orthorhombic Ta-Cu-Ga-Al compound TaCuGaAl in Pmmm, #47, neutral gallium-on-copper antisite defect (Ga_Cu), 32-atom cell, from the pure elements; PET-OMat-S (machine-learned potential); defect formation energy 0.39 eV
tetragonal Zr-Co-Al compound Zr2Co2Al(100) surface in P4/mbm, #127, 3.4 Å film; DFT (PBEsol); electron work function 3.31 eV
orthorhombic W-Ir-Rh compound WIr2Rh in Amm2, #38, neutral vacant tungsten site (Vac_W) (site 2 of 2), 32-atom cell, from the pure elements; SevenNet-0 (machine-learned potential); defect formation energy 3.26 eV
monoclinic In5GaAl2As8 (indium gallium aluminum arsenide) in Pm, #6, neutral vacant indium site (Vac_In) (site 1 of 5), 32-atom cell, from the pure elements; r²SCAN+D4 (remark: doubtful: it includes the strain energy of another functional's geometry); defect formation energy 3.91 eV
monoclinic MgMoF6 (magnesium molybdenum fluoride) in C2/m, #12, isolated sheet, 1 layer; HSE03; ionization potential (IP) 7.52 eV
HfZrMoN3 in P-6m2, Ta substituting for Zr (site 1 of 2), 1 in 8; BEEF-vdW; density of states within about 0.4 eV of the Fermi energy 0.529 states/eV per atom
trigonal Sc2C (scandium carbide) in P-3m1, #164, tungsten substitutional on scandium (W_Sc), 1 in 18; r2SCAN meta-GGA; density of states within about 0.4 eV of the Fermi energy 0.791 states/eV per atom
tetragonal Ti2V2GeSi in P4mm, #99, tantalum substitutional on vanadium (Ta_V), 1 in 8; HSE06 hybrid DFT; substitution energy 0.54 eV
tetragonal PtB (platinum boride) in I4/mmm, #139, (100) face, 7.6 Å film; DFT (PBEsol); density of states within about 0.2 eV of the Fermi energy 0.460 states/eV per atom
monoclinic ordered Si0.5Ge0.5 in P21/m, #11; GFN1-xTB (tight binding); theoretical highest occupied to lowest unoccupied eigenvalue gap 0.128 eV
monoclinic InB4Sb5 in Cm, #8; rMGGAC; density of states within about 0.4 eV of the Fermi energy 0.068 states/eV per atom
hexagonal Ta4GaAlC2 (tantalum gallium aluminum carbide) in P-6m2, #187, (11-20) face, 4.6 Å film; DFT (PBEsol); electron work function 3.83 eV
trigonal RbMnO6I in P312, #149, neutral interstitial hydrogen (H_i), 27-atom cell; B3LYP (remark: doubtful); theoretical largest eigenvalue gap in the neighborhood of the Fermi level 1.965 eV
hexagonal Ca3BPO3 in P63/mmc, #194, neutral native phosphorus interstitial (P_i), 48-atom cell; HSE06 hybrid DFT; theoretical largest eigenvalue gap in the neighborhood of the Fermi level 1.598 eV; theoretical highest occupied to lowest unoccupied eigenvalue gap 1.030 eV; total spin magnetic moment of the cell 1 μ_B; largest on-site spin moment 0.170 μ_B
NbW4S8Se2 in Cm, sheet, 1 layer; r²SCAN+rVV10; electron work function 5.81 eV
orthorhombic Ga in Cmcm, #63; DFT (PBEsol); V/N 18.2 Å^3/atom; vs experimental value: volume = 18.68 Å³/atom (257 K, diffraction)